First-principles data

| Crystal | Space group | System | experiment | Functional | Remark | Result |
|---|---|---|---|---|---|---|
| tetragonal TiEr2S5 | I4/mmm, No. 139 | - | - | r2SCAN+rVV10 | 4f moments left out | total magnetic moment per atom 0.00 μ_B/atom |
| cubic ordered InSb0.75As0.25 | P-43m, No. 215 | - | - | HSE06+D3 | - | calculated direct band gap 0.43 eV; mass per unit volume 5.87 g/cm3; formation energy with respect to competing phases 17 meV per atom |
| monoclinic Bi2FeW | Cm, No. 8 | - | - | r2SCAN+rVV10 | - | formation energy per atom 0.07 eV atom⁻¹ |
| cubic MnNiAc2O6 | Fm-3m, No. 225 | transition: Curie | - | HSE06 fit to orders | - | TC^MFA (HSE06 total-energy mapping) 520 K; Weiss temperature θ from exchange constants fitted to HSE06 spin-configuration energies 482 K; width of the magnon spectrum from mapping HSE06 energies of magnetic orders onto a spin model 255 meV; spin stiffness D (HSE06, fit to magnetic orderings) 183 meV Å² |
| monoclinic TaBiCl8(13-1) slab | C2/c, No. 15 | - | - | r2SCAN+rVV10 | - | surface energy per unit area 0.12 J/m^2 |
| FeCo4Al3 | P4/mmm | - | - | DFT-r2SCAN | - | modulus of rigidity (G) 128 GPa; modulus of elasticity 315 GPa |
| tetragonal Ba2Cs2OTe2 | I4/mmm, No. 139 | - | - | DFT-r2SCAN | - | mass per unit volume 4.75 g/cm3; formation energy with respect to competing phases 30 meV per atom; atomization energy per atom 3.75 eV atom⁻¹ |
| monoclinic germanium nitride | P21/c, No. 14 | - | - | DFT-r2SCAN | - | total magnetic moment per atom 0.00 μ_B/atom |
| Zr3TaMoTc3C4 | P4mm | - | - | DFT-r2SCAN | - | calculated VBM–CBM gap 0.00 eV |
| tetragonal AlPt4Hf | P4/mmm, No. 123 | - | - | DFT-r2SCAN | - | total magnetic moment per atom 0.00 μ_B/atom |
| gahnite (zinc aluminate) | - | (311) facet | - | DFT-r2SCAN | may be polar | surface energy per unit area 1.96 J/m^2 |
| monoclinic TaTiO3 | C2, No. 5 | - | - | r2SCAN+U | - | highest magnetic moment on any atom 1.00 Bohr magnetons; volume magnetization μ0M 0.00 T; lowest energy among non-FM spin configurations, referenced to FM -78 meV per magnetic atom |
| orthorhombic VSnO4 | Cmmm, No. 65 | - | - | r2SCAN+U | - | total magnetic moment per atom 0.17 μ_B/atom |
| orthorhombic TiCrSr2O6 | Cmmm, No. 65 | - | - | r2SCAN+U | - | atomic volume 11.6 Å³/atom |
| monoclinic GaCdTeI3 | Cm, No. 8 | - | - | DFT-HSE06 | - | calculated VBM–CBM gap 2.43 eV |
| trigonal TcRuCrO3F6 | P3c1, No. 158 | - | - | r2SCAN+U | - | modulus of rigidity (G) 53 GPa; modulus of elasticity 117 GPa |
| orthorhombic Al2GaScO6 | Pna21, No. 33 | - | - | DFT-r2SCAN | - | modulus of rigidity (G) 72 GPa; modulus of elasticity 190 GPa |
| tetragonal Cu2SiO4 | P42/nnm, No. 134 | - | - | r2SCAN+U | - | highest magnetic moment on any atom 0.69 Bohr magnetons; volume magnetization μ0M 0.00 T; lowest energy among non-FM spin configurations, referenced to FM -16 meV per magnetic atom |
| alpha-VSr2O4 | I4/mmm, No. 139 | - | - | the RPA on the spins' coupling (on r2SCAN+U's orbitals) | - | RPA energy gain of ferromagnetic over antiparallel alignment -62 meV per magnetic atom; RPA superexchange coupling across one anion -15.6 meV |
| orthorhombic magnesium germanium phosphide | Pna21, No. 33 | - | - | DFT-r2SCAN | - | formation energy per atom -0.40 eV atom⁻¹ |
| triclinic Rh2PtSe5 | P-1, No. 2 | - | - | r2SCAN+rVV10 | - | mass per unit volume 8.62 g/cm3; formation energy with respect to competing phases 32 meV per atom; atomization energy per atom 4.37 eV atom⁻¹; DOS(EF) 0.14 per eV per atom |
| orthorhombic IrFeMn | Cmcm, No. 63 | - | - | DFT-r2SCAN | - | modulus of rigidity (G) 99 GPa; modulus of elasticity 251 GPa |
| orthorhombic Hg2PbF6 | Cmce, No. 64 | - | - | DFT-r2SCAN | - | mass per unit volume 8.68 g/cm3; atomization energy per atom 2.90 eV atom⁻¹ |
| orthorhombic vanadium dioxide | Pca21, No. 29 | - | - | r2SCAN+U | - | highest magnetic moment on any atom 0.84 Bohr magnetons; volume magnetization μ0M 0.40 T |
| orthorhombic TiScMnO5 | Cmc21, No. 36 | - | - | r2SCAN+U | the magnetic order is undecided | highest magnetic moment on any atom 3.29 Bohr magnetons; volume magnetization μ0M 0.48 T; lowest energy among non-FM spin configurations, referenced to FM 0.0 meV per magnetic atom |
| BaMoAgP3 | P1 | no spin | - | DFT-r2SCAN | - | atomic volume 22.1 Å³/atom |
| NiWSiO6 | P1 | - | - | r2SCAN+U | - | atomic volume 11.5 Å³/atom |
| Fe5Al8 | P4/mmm | - | - | DFT-r2SCAN | the magnetic order is undecided | total magnetic moment per atom 0.16 μ_B/atom |
| orthorhombic chromium(II) orthosilicate | Fddd, No. 70 | - | - | r2SCAN+U+rVV10 | - | mass per unit volume 4.30 g/cm3; formation energy with respect to competing phases 87 meV per atom |
| rocksalt cobalt(II) oxide | - | - | volume 9.71 Å³/atom (diffraction) | DFT-r2SCAN | - | atomic volume 9.5 Å³/atom |
| tetragonal sodium zinc antimonide | P4/nmm, No. 129 | - | - | r2SCAN+rVV10 | - | modulus of rigidity (G) 16 GPa; modulus of elasticity 42 GPa |
| trigonal Ni2Ba2TeIO12 | P312, No. 149 | - | - | r2SCAN+U | - | atomic volume 14.5 Å³/atom |